Compound  Space group  Theory  Compression modulus [GPa]  experimental value
ZnSb (zinc monoantimonide)  P2₁/c  r²SCAN+rVV10  51  ZnSb (Pbca): bulk modulus = 54.8 GPa (roughly, at 300 K, from ultrasonic elastic constants)
ZnTiO₃ (zinc metatitanate)  R3̄c  r²SCAN  220  -
ZnNi₂Zr₂  P4/mbm  r²SCAN  140  -
Ge5AsTe4  I4/mmm  r²SCAN+rVV10  48  -
Rh₄MgSc₂Y  R3̄m  r²SCAN  134  -
Zn₁₂Mg  I4/mmm  r²SCAN  84  -
SnGaPd₄Mg₂  R3̄m  r²SCAN  129  -
CdZn3S4  P-43m  r²SCAN  73  -
AgFeSc₃  P2₁/m  r²SCAN  72  -
MnCaTeO₆  P3̄1c  r²SCAN+U  117  -
Au6ZnIn  P4/mmm  r²SCAN  135  -
AlRh₂LaCa  Imm2  r²SCAN  83  -
RhBa₃O₅  P4/mbm  r²SCAN  77  -
Cu₂AgRbCl₄  I222  r²SCAN+rVV10  18  -
AlZnCuPt  F4̄3m  r²SCAN  169  -
Ti₃Te₂Se₂  C2/m  r²SCAN  53  -
In₂ZnLa₄  R3̄m  r²SCAN  40  -
TiPdZn  P-3m1  r²SCAN  148  -
Ga₂ZrMg  P4/mmm  r²SCAN  93  -
Ir₂YBa₃O₉  P3̄m1  r²SCAN  162  -
Ag₄P₂S₇  C2/c  r²SCAN  34  -
ordered Hf₀.₅Zr₀.₅Ni₂  F4̄3m  r²SCAN  188  -
delafossite RhAgO₂  -  r²SCAN  164  -
Zn₄AgMn  P4/mmm  r²SCAN  100  -
Sc₄S₃  Cmmm  r²SCAN  93  -
Sr2Cu3GaGe4  P-4m2  r²SCAN  76  -
Pt₂YSi₂  P4/nmm  r²SCAN  167  -
V₃Sr₂O₈  C2/m  r²SCAN+U  118  -
InNbCo₂  Fm3̄m  r²SCAN  182  -
Ta₂S  Pbcm  r²SCAN  159  -
Au₃Pd₄YO₁₂  Im3̄  r²SCAN  207  -
ordered SrTe₀.₂₅S₀.₇₅  R3̄m  r²SCAN+rVV10  49  -